{"compound": "ZnPt2Ti3", "space_group": "#164", "system": "(11-20) facet", "method": "r²SCAN", "surface energy [J/m²]": 1.82}
{"compound": "chalcopyrite InLiSe2", "method": "r²SCAN", "bulk modulus [GPa]": 34}
{"compound": "CsSbTeO6", "space_group": "Imma", "system": "temperature: 300", "method": "Boltzmann equation in PET-MAD, on a structure that the potential relaxed and DFT didn't", "mean lattice thermal conductivity at 300 K by the Boltzmann equation in a learned potential [W/(m K)]": 5.97, "mean lattice thermal conductivity with one isotope of each element at 300 K by the Boltzmann equation in a learned potential [W/(m K)]": 5.99, "mean width of the phonons, as a share of their frequency, at 300 K by the Boltzmann equation in a learned potential [%]": 1.42, "share of the lattice thermal conductivity that is tunnelling between modes at 300 K by the Boltzmann equation in a learned potential [%]": 6.37, "share of the heat-carrying phonons' scattering that is by four-phonon collisions at 300 K by the Boltzmann equation in a learned potential [%]": 7.5, "free path beyond which half of the heat is carried at 300 K by the Boltzmann equation in a learned potential [nm]": 30.8}
{"compound": "MoTa4", "space_group": "#139", "method": "r²SCAN", "shear modulus [GPa]": 58, "Young's modulus [GPa]": 159}
{"compound": "zircon-type VYO4", "method": "r²SCAN", "lattice thermal conductivity along a at 300 K by the Boltzmann equation in r2SCAN [W/(m K)]": 8.04, "lattice thermal conductivity along b at 300 K by the Boltzmann equation in r2SCAN [W/(m K)]": 8.04, "lattice thermal conductivity along c at 300 K by the Boltzmann equation in r2SCAN [W/(m K)]": 11.30, "free path beyond which half of the heat is carried at 300 K by the Boltzmann equation in r2SCAN [nm]": 24.1, "mean lattice thermal conductivity with one isotope of each element at 300 K by the Boltzmann equation in r2SCAN [W/(m K)]": 9.14, "share of the heat-carrying phonons' scattering that is by four-phonon collisions at 300 K by the Boltzmann equation in r2SCAN [%]": 8.8, "lab value": "thermal conductivity = 8.9 W/(m K) (in the basal plane, 295 K, quasi-one-dimensional flash method), thermal conductivity = 12.1 W/(m K) (along c, 295 K, quasi-one-dimensional flash method)"}
{"compound": "Nb2AlB6", "space_group": "P6/mmm", "method": "r²SCAN+rVV10", "formation energy [eV per atom]": -0.53}
{"compound": "Al4GdNd3O12", "space_group": "#6", "method": "Boltzmann equation in the hybrid HSE06", "remark": "without scattering by spins", "ratio of the best direction's lattice thermal conductivity to the worst's at 300 K by the Boltzmann equation in HSE06": 1.26, "lattice thermal conductivity in its worst direction at 300 K by the Boltzmann equation in HSE06 [W/(m K)]": 6.27, "mean lattice thermal conductivity in HSE06 at 300 K [W/(m K)]": 7.2}
{"compound": "As2OS2", "space_group": "#2", "method": "perturbation theory (r²SCAN)", "electronic permittivity, as AMSET was given it": 6.7}